First-principles data

Within MACE-MPA-0 (machine-learned potential), CaMgS2 (R-3m) (remark: without LO-TO splitting) is found to have a highest phonon wavenumber at q = 0 (without LO–TO splitting) of 298 cm⁻¹.
Li3In (Fm-3m) (on the lattice of Li3Hg) was studied in PBE+D3(BJ) (remark: without LO-TO splitting), where its highest phonon wavenumber at q = 0 (without LO–TO splitting) equals 400 cm⁻¹.
B1 strontium telluride (+1.6% equibiaxial strain in (001)) was studied in DFT (LDA) (remark: without LO-TO splitting), where its highest phonon wavenumber at q = 0 (without LO–TO splitting) equals 131 cm⁻¹.
Sc3Ga2N5 (C2/m) was studied in MACE-MPA-0 (machine-learned potential) (remark: without LO-TO splitting), where its highest phonon wavenumber at q = 0 (without LO–TO splitting) equals 591 cm⁻¹.
Within DFT-PBEsol, GeSi5 (P-3m1) (remark: without LO-TO splitting) is found to have a highest phonon wavenumber at q = 0 (without LO–TO splitting) of 495 cm⁻¹.
ScHfFe4 (F-43m) was studied in PET-OMat-S (machine-learned potential) (remark: without LO-TO splitting), where its highest phonon wavenumber at q = 0 (without LO–TO splitting) equals 342 cm⁻¹.
InGaN2 (P3m1) (uniaxial strain ∥ [0001]: +2.4%, transverse dimensions constant) was studied in GFN1-xTB (tight binding) (remark: without LO-TO splitting), where its highest phonon wavenumber at q = 0 (without LO–TO splitting) equals 442 cm⁻¹.
AgIn4 (I4/mmm) was studied in SevenNet-l3i5 (machine-learned potential) (remark: without LO-TO splitting), where its highest phonon wavenumber at q = 0 (without LO–TO splitting) equals 96 cm⁻¹.
wurtzite aluminum phosphide (P6_3mc) (+2% strain applied along the [1-100] axis) was studied in PBEsol+D3(BJ) (remark: without LO-TO splitting), where its highest phonon wavenumber at q = 0 (without LO–TO splitting) equals 440 cm⁻¹.
Within SevenNet-0 (machine-learned potential), Ca2PdHgO4 (P4/mmm) (remark: without LO-TO splitting) is found to have a highest phonon wavenumber at q = 0 (without LO–TO splitting) of 778 cm⁻¹.
YAlN2 (P3m1) was studied in revPBE (remark: without LO-TO splitting), where its highest phonon wavenumber at q = 0 (without LO–TO splitting) equals 689 cm⁻¹.
gamma′-trinickel aluminide (Pm-3m) was studied in EAM (force field) (remark: without LO-TO splitting), where its highest phonon wavenumber at q = 0 (without LO–TO splitting) equals 333 cm⁻¹.
CuAl (Pm-3m) (on the lattice of NiAl) was studied in DFT-r2SCAN (remark: without LO-TO splitting), where its highest phonon wavenumber at q = 0 (without LO–TO splitting) equals 316 cm⁻¹.
WMoSe2Te2 (P3m1) (uniaxial strain ∥ [1-100]: -2.4%, transverse dimensions constant) was studied in PBE+D3(BJ) (remark: without LO-TO splitting), where its highest phonon wavenumber at q = 0 (without LO–TO splitting) equals 324 cm⁻¹.
Within DFT (LDA), zinc-blende GaSb (F-43m) (+3% uniaxial strain along [111]) (remark: without LO-TO splitting) is found to have a highest phonon wavenumber at q = 0 (without LO–TO splitting) of 226 cm⁻¹. As measured, unstrained GaSb (zinc blende, F-43m) has a highest zone-centre phonon of 225.6 cm⁻¹ (Raman scattering).
Within DFT (LDA), SiCl3 (C2/m) (remark: without LO-TO splitting) is found to have a highest phonon wavenumber at q = 0 (without LO–TO splitting) of 619 cm⁻¹.